Simulation summary

PBEsol run on PdNi₃B₂ (space group Fmm2, #42) finished: volume = 9 Å3/atom
SevenNet-l3i5+D3(BJ) (machine-learned potential) run on TlInSc₂O₄ (space group Cm, #8) finished: volume = 18 Å3/atom
PBEsol run on CuAuLi₈ (space group I4₁/a, #88) finished: volume = 16 Å3/atom
r2SCAN+rVV10+SOC run on Sn₂Te₃ (space group R3̄m, #166) finished: volume = 32 Å3/atom
r2SCAN run on Ta₂Ti₃NbW₈Cr₂ (space group Pm, #6) finished: volume = 16 Å3/atom
r2SCAN run on Pt₂AgAuGa₄ (space group Pm, #6) finished: volume = 17 Å3/atom
SG4 run on Cu₄In₃Bi (space group Pmm2, #25) finished: volume = 19 Å3/atom
EAM (force field) run on Ti₂Al₃ (space group P4/m, #83) finished: volume = 17 Å3/atom
r2SCAN run on MgCd₃SSe₃ (space group P1, #1) finished: volume = 27 Å3/atom
mBEEF run on ZrFe2Sn (space group Fm-3m) finished: volume = 15 Å3/atom
PET-OMat-S (machine-learned potential) run on HfTa₃C₂As₂ (space group P3m1, #156) finished: volume = 15 Å3/atom
HSE12s run on Cs₂TaBr₂Cl₂I₂ (space group Fmmm, #69) finished: volume = 39 Å3/atom
r2SCAN run on Nb₆Co₅Rh (space group C2/m, #12) finished: volume = 14 Å3/atom
AM05 run on V₃Se (space group Pm3̄n, #223) finished: volume = 13 Å3/atom
PBEsol run on NbAg₂ (space group P6/mmm, #191) finished: volume = 17 Å3/atom
r2SCAN+rVV10 run on AlAsO₄ (space group Cmmm, #65) finished: volume = 9 Å3/atom [lab value: AlAsO4 (P3121): volume = 13.63 Å³/atom (293 K, diffraction)]
r2SCAN run on SrCa3Ag4 (space group P4/mmm) finished: volume = 26 Å3/atom
PBEsol run on W₃Cu₂Al₄ (space group C2/m, #12) finished: volume = 14 Å3/atom
HSE06 run on Pb₆S₂Te₃Se (space group C2, #5) finished: volume = 31 Å3/atom
HSE06 run on AuInSn (space group C2/m, #12) finished: volume = 25 Å3/atom
r2SCAN run on TiGe₂ (space group Pnma, #62) finished: volume = 16 Å3/atom [lab value: TiGe2 (Fddd): volume = 15.97 Å³/atom (diffraction)]
MACE-MPA-0+D3(BJ) (machine-learned potential) run on Sr₂AcYO₄I₂ (space group Amm2, #38) finished: volume = 24 Å3/atom
BEEF-vdW run on Pb₄Sn₄Se₅STe₂ (space group Fmm2, #42) finished: volume = 31 Å3/atom
r2SCAN run on Cs₂ZnCl₃F₂ (space group Amm2, #38) finished: volume = 27 Å3/atom
MACE-MPA-0+D3(BJ) (machine-learned potential) run on BaSr₂O₃ (space group Immm, #71) finished: volume = 18 Å3/atom
PBEsol run on Y₆Zn₅Al (space group Cmmm, #65) finished: volume = 22 Å3/atom
PET-OMat-S (machine-learned potential) run on LaLu₃Co₂Sn₅ (space group Cm, #8) finished: volume = 23 Å3/atom
PBEsol run on Cs₂AuCuSe₂ (space group C2/m, #12) finished: volume = 37 Å3/atom
MACE-MPA-0 (machine-learned potential) run on Li₃Si (space group Immm, #71) finished: volume = 15 Å3/atom
PET-OMat-S (machine-learned potential) run on MnRu₅Ga₄ (space group P4/mmm, #123) finished: volume = 14 Å3/atom
PET-MAD-S 1.6+D3(BJ) (machine-learned potential) run on Zn₅HgS₆ (space group P1, #1) finished: volume = 18 Å3/atom
r2SCAN run on NbMoO₄ (space group I4̄m2, #119) finished: volume = 11 Å3/atom